hexagonal close-packed Mg by MACE-MPA-0 (machine-learned potential) => lowest optical phonon at the zone centre (negative if imaginary) 119.8 cm⁻¹
WVC$_{2}$ [P3m1] by PET-OMat-S (machine-learned potential) (remark: without LO-TO splitting) => top optical phonon 648 cm⁻¹
CrNbN$_{2}$ [P4/mmm] by r2SCAN meta-GGA => density of states within about 0.4 eV of the Fermi level 0.413 states/eV per atom, spin polarisation near the Fermi level 7.04 %, largest spin moment on one atom 2.853 μB
β-Y2Si2O7 [C2/m], -1.5% biaxial strain in the (001) plane by DFT (PBEsol) => volume 12.8 Å³ per atom [measured: unstrained Y2Si2O7 (C2/m): volume 12.91 Å³/atom (100 K, diffraction)]